Computed values

formula  symmetry  measured  functional  average volume per atom [Å³/atom]
12R-Rb2LiFeF6  R-3m  volume 14.37 Å³/atom (diffraction)  r2SCAN+U  14.2
KPt2S3  R-3m  volume 22.63 Å³/atom (diffraction)  r2SCAN  23.2
tetragonal HgSnTe4Tl2  I-42m  volume 31.54 Å³/atom (175 K, diffraction)  r2SCAN+rVV10  32.5
orthorhombic CoFeLa  Imma  -  r2SCAN  17.3
anti-Ruddlesden-Popper Sr4Sb2O  I4/mmm  -  r2SCAN+rVV10  30.2
TlSbTe2  R-3m  volume 32.93 Å³/atom (diffraction)  r2SCAN  34.2
rock-salt lanthanum monosulphide  Fm-3m  volume 24.24 Å³/atom (diffraction)  r2SCAN  25.5
monoclinic As2InLiO7  C2  -  r2SCAN  12.7
Gd3ScO6  Ia-3  -  HSE06  14.7
Mg2VO3  P-3m1  -  r2SCAN+U  9.5
cubic La2O4Sr  Fd-3m  -  HSE06  19.5
Zn5TeSe4  I-4m2  -  HSE06+D3  23.2
Rb2W2O7  C2/c  -  r2SCAN  19.7
C15 HfZn2  Fd-3m  volume 16.34 Å³/atom (diffraction)  r2SCAN  16.1
tetragonal Fe3Ti5  P4/mmm  -  r2SCAN  13.7
Cu2CoSiO5  C2/c  -  r2SCAN+U  10.7